DFT results

Ge3Si3N8 in C2, on the lattice of Sn3Si3N8; revPBE0; computed smallest valence-to-conduction band gap at the same k-point 3.671 eV
AuBGeS$_4$ in I$\bar{4}$, on the lattice of AgBGeS4; WC; computed smallest valence-to-conduction band gap at the same k-point 1.277 eV
Hg$_2$SO$_4$ (dimercury sulfate) in P2/c, +1.2% biaxial strain in the (001) plane; HSE06@PBE; computed smallest valence-to-conduction band gap at the same k-point 3.979 eV
CBrF$_3$ (R-13B1) in Cmc2$_1$; RS-DDH; computed smallest valence-to-conduction band gap at the same k-point 9.370 eV
CaCuAs in P$\bar{6}$2m; HSE06; computed smallest valence-to-conduction band gap at the same k-point 0.252 eV
Li2Ga2Se3S in Fmm2; r2SCAN; computed smallest valence-to-conduction band gap at the same k-point 2.294 eV
C10H8As3O6Nb in C2; DSH; computed smallest valence-to-conduction band gap at the same k-point 3.774 eV
ordered Sn$_{0.5}$Ge$_{0.5}$O$_2$ in Cmmm, -1.2% biaxial strain in the (100) plane; HSE06; computed smallest valence-to-conduction band gap at the same k-point 3.149 eV
Cs$_2$CdPH in P2$_1$/m; HSE12s; computed smallest valence-to-conduction band gap at the same k-point 2.252 eV; median optical transition energy E$_{med}$ 4.565 eV
Ba$_3$ZnSe$_4$ in R$\bar{3}$c, +0.8% uniaxial strain along [0001]; evGW@r²SCAN; computed smallest valence-to-conduction band gap at the same k-point 3.205 eV; median optical transition energy E$_{med}$ 6.998 eV
Ga2Al4P5As in P3m1, -4.5% biaxial strain in the (0001) plane, other dimensions held; PBEsol; computed smallest valence-to-conduction band gap at the same k-point 1.879 eV
X2-yttrium oxyorthosilicate in C2/c; HSE06; computed smallest valence-to-conduction band gap at the same k-point 6.516 eV [observed: optical gap = 6.69 eV (8 K)]
C$_6$H$_6$N$_2$OS$_2$ in P2$_1$, at 1 GPa; DD-PBE0; computed smallest valence-to-conduction band gap at the same k-point 3.620 eV
M'-yttrium orthotantalate in P2/c, +2.4% shear strain between [100] and [010]; r2SCAN; computed smallest valence-to-conduction band gap at the same k-point 4.949 eV [observed: unstrained YTaO4 (C2/c): band gap = 5.0 eV (transmittance)]
Mg$_3$Nb$_2$O$_8$ in C2/m, -1% uniaxial strain along [100]; HSE06; computed smallest valence-to-conduction band gap at the same k-point 6.075 eV; median optical transition energy E$_{med}$ 10.00 eV
C$_4$H$_{12}$F$_4$O$_2$Se$_2$Sn$_2$ in P$\bar{1}$, -2.4% uniaxial strain along [100]; HSE06+D3; computed smallest valence-to-conduction band gap at the same k-point 5.100 eV
CsPbSiO$_3$F in P$\bar{6}$m2, on the lattice of CsPbCO3F; evGW0@r²SCAN; computed smallest valence-to-conduction band gap at the same k-point 5.623 eV
Na$_2$Ba$_2$UO$_2$S$_4$ in P$\bar{1}$, +3% biaxial strain in the (001) plane; EV93; computed smallest valence-to-conduction band gap at the same k-point 1.424 eV
Ca$_2$ZnNSb in P2$_1$/m, -1% biaxial strain in the (100) plane; SCAN0; computed smallest valence-to-conduction band gap at the same k-point 2.170 eV
Ca$_2$MoO$_5$ in C2; LAK; computed smallest valence-to-conduction band gap at the same k-point 3.520 eV
HfSi$_5$N$_8$ in I$\bar{4}$; LDA; computed smallest valence-to-conduction band gap at the same k-point 3.421 eV
ordered CaZr$_{0.5}$Ti$_{0.5}$N$_2$ in P4mm; TASK; computed smallest valence-to-conduction band gap at the same k-point 1.769 eV
HfSe$_3$ (hafnium triselenide) in P2$_1$/m, -1.5% uniaxial strain along [010]; mBEEF; computed smallest valence-to-conduction band gap at the same k-point 0.890 eV
GaAl$_2$P$_3$ in Cc, -2% uniaxial strain along [100]; PBEsol; computed smallest valence-to-conduction band gap at the same k-point 1.735 eV
Bi$_2$WO$_6$ (bismuth tungsten oxide) in C2/m, -3% uniaxial strain along [010]; HSE06; computed smallest valence-to-conduction band gap at the same k-point 3.299 eV
HgF (dimercury difluoride) in I4/mmm, at 0.5 GPa; evGW0@PBEsol; computed smallest valence-to-conduction band gap at the same k-point 4.169 eV
N (elemental nitrogen) in C2/m, at 0.5 GPa; DD-RSH-CAM; computed smallest valence-to-conduction band gap at the same k-point 15.10 eV [observed: N2 (Pa-3): optical gap = 8.5 eV (film, 6 K, VUV absorption)]
tetragonal CaTiO3 in I4/mcm, +2.4% uniaxial strain along [100], other dimensions held; GW (G₀W₀@r²SCAN); computed smallest valence-to-conduction band gap at the same k-point 3.872 eV [observed: unstrained CaTiO3 (orthorhombic perovskite, Pnma): smallest direct gap = 3.5 eV (Gamma-Gamma, approximate)]
CuAgAl$_2$Te$_4$ in P1, +3% biaxial strain in the (001) plane; r2SCAN; computed smallest valence-to-conduction band gap at the same k-point 0.285 eV
LiSr$_2$AgO$_4$ in P4/mmm; HSE06; computed smallest valence-to-conduction band gap at the same k-point 2.406 eV; hole eff. mass (directional harmonic avg.) 0.987 m₀
PdSiS$_2$Te in C2/m, on the lattice of PdGeS2Te; r²SCAN+rVV10; computed smallest valence-to-conduction band gap at the same k-point 1.486 eV
NiAs-type MgTe in P63/mmc, +4.5% biaxial strain in the (0001) plane; PBEsol; computed smallest valence-to-conduction band gap at the same k-point 0.919 eV [observed: unstrained MgTe (F-43m): band gap = 3.6 eV]